Simulation summary

Experimentally, CuSe (P63/mmc) has a volume of 19.31 Å³/atom (diffraction). r2SCAN+rVV10 predicts that monoclinic CuSe (space group C2/m) has an atomic volume of 17.5 Å3/atom.
DFT (LDA) predicts that rhombohedral Ba2SbCl (space group R-3m) has a hole conductivity effective mass (directional harmonic mean) of 0.502 m_e.
HSE03 gives monoclinic CaBaH2O2At2 (space group Cm) an average electron effective mass of 0.28 m_e.
DFT-r2SCAN predicts that Hf2ZrTiN4 (space group Pmmm) has an atomic volume of 11.2 Å3/atom.
r2SCAN+D3(BJ) predicts that NbHf2SiC4 (space group P3m1) has a ΔE_f of -0.19 eV/atom.
WC gives tetragonal ZrLi4S4 (space group I-42m) an atomic volume of 21.6 Å3/atom.
SCAN+rVV10 predicts that rhombohedral Hf2LaNaO6 (space group R3) (remark: doubtful) has a ΔE_f of -3.66 eV/atom.
MACE-MPA-0+D3(BJ) (machine-learned potential) predicts that cubic CaSiO3 perovskite (space group Pm-3m) (+2% uniaxial strain along [001], other dimensions held) has an energy relative to the unstrained structure of 4.258 meV per atom and a uniaxial normal stress (compression negative) of 7.065 GPa.
HSE12 gives Hf3ZrO8 (space group P2/m) a calculated E_gap of 5.92 eV.
DFT-r2SCAN predicts that tetragonal Cu4Ca4SbAs3 (space group I4mm) (pressure: 10 GPa) (remark: without LO-TO splitting) has a highest-frequency Γ mode without LO–TO splitting of 274 cm-1.
r2SCAN+SOC gives trigonal Ir3Mg2Sb (space group P-3m1) a ΔE_f of -0.32 eV/atom.
DFT-r2SCAN gives Ag3InAl2Se6 (space group I-4) a hole conductivity effective mass (directional harmonic mean) of 0.428 m_e.
PET-OMAD-S (machine-learned potential) gives PbFCl-type ZrOS a bulk modulus K of 176 GPa.
TM predicts that hexagonal AlMg2 (space group P63/mmc) has a calculated E_gap of 0.00 eV.
Experimentally, unstrained Ga2O3 (β, C2/m) has a smallest direct gap of 4.9 eV (ARPES). DFT-PBEsol predicts that beta-Ga2O3 (space group C2/m) (+3% biaxial strain in the (010) plane) has a calculated E_g^dir of 1.933 eV.
DFT-r2SCAN gives tetragonal AlTi7 (space group P4/mmm) an atomic volume of 17.0 Å3/atom.
In the lab, AlAgS2 (chalcopyrite, I-42d) shows a band gap of 3.13 eV. DFT-HSE06 gives rhombohedral AlAgS2 (space group R-3m) a calculated E_g^dir of 3.204 eV.
DFT-PBEsol predicts that Al2B6N5P3 (space group P3m1) has an atomic volume of 9.2 Å3/atom.
rVV10 predicts that InGeCrF6 (space group P3) (on the lattice of InSnCrF6) (remark: doubtful) has an avg. NN distance at the Ge site (3 neighbors) of 2.028 Å.
DFT-r2SCAN gives monoclinic CdCu2SiSe2Te2 (space group C2) a calculated E_gap of 0.70 eV.
DFT-PBEsol predicts that cubic Ca3BaO4 (space group Pm-3m) has an atomic volume of 15.8 Å3/atom.
r2SCAN+D3(BJ)-ATM gives tetragonal Na2GeMoN4 (space group I-4) an average electron effective mass of 0.68 m_e.
MACE-MPA-0 (machine-learned potential) predicts that Pb2CdSnSe4 (space group R3m) (-0.8% uniaxial strain along [0001]) (remark: without LO-TO splitting) has a highest-frequency Γ mode without LO–TO splitting of 165 cm-1.
PET-MAD-S 1.6 (machine-learned potential) predicts that rhombohedral In2AlRbI6 (space group R3) (remark: without LO-TO splitting) has a highest-frequency Γ mode without LO–TO splitting of 202 cm-1.
DFT-HSE06 gives monoclinic Zn4Cd2MgO7 (space group Cm) (+1% isotropic strain within the (001) plane) a softest optical mode frequency at q = 0 (negative if unstable) of 55.19 cm-1.
DFT-PBEsol gives hexagonal In2PdMg6 (space group P-62m) a ΔE_f of -0.27 eV/atom.
DFT-PBEsol predicts that trigonal Zn5Cd3S6Se2 (space group P3m1) has a hole conductivity effective mass (directional harmonic mean) of 0.384 m_e, an arithmetic mean of the Voigt and Reuss shear moduli of 23.92 GPa, a Young's modulus (Voigt–Reuss–Hill average) of 64.08 GPa, a single-crystal elastic constant C11 of 98.58 GPa and a single-crystal elastic constant C12 of 50.39 GPa.
DFT-HSE06 gives V3GaO6 (space group R3) an atomic volume of 10.0 Å3/atom.
r2SCAN+D3(BJ)-ATM predicts that orthorhombic AlGa5N6 (space group Cmmm) has an average electron effective mass of 0.25 m_e.
DFT-HSE06 gives MnBeZn2O4 (space group I-42m) (-2.4% uniaxial strain along [110]) an average transverse strain of 0.882 %.
DFT-PBEsol predicts that trigonal CuSrO6I (space group P312) has an arithmetic mean of the Voigt and Reuss shear moduli of 43.85 GPa, a Young's modulus (Voigt–Reuss–Hill average) of 113.8 GPa, a single-crystal elastic constant C11 of 188.8 GPa, a single-crystal elastic constant C12 of 85.17 GPa, a single-crystal elastic constant C13 of 54.81 GPa and a single-crystal elastic constant C33 of 114.0 GPa.
HISS predicts that rhombohedral TaMgN2 (space group R-3m) has an average DOS within approximately ±0.2 eV of the Fermi level of 0.204 states/eV per atom and an average electron speed at the Fermi level of 8.354 10⁵ m/s.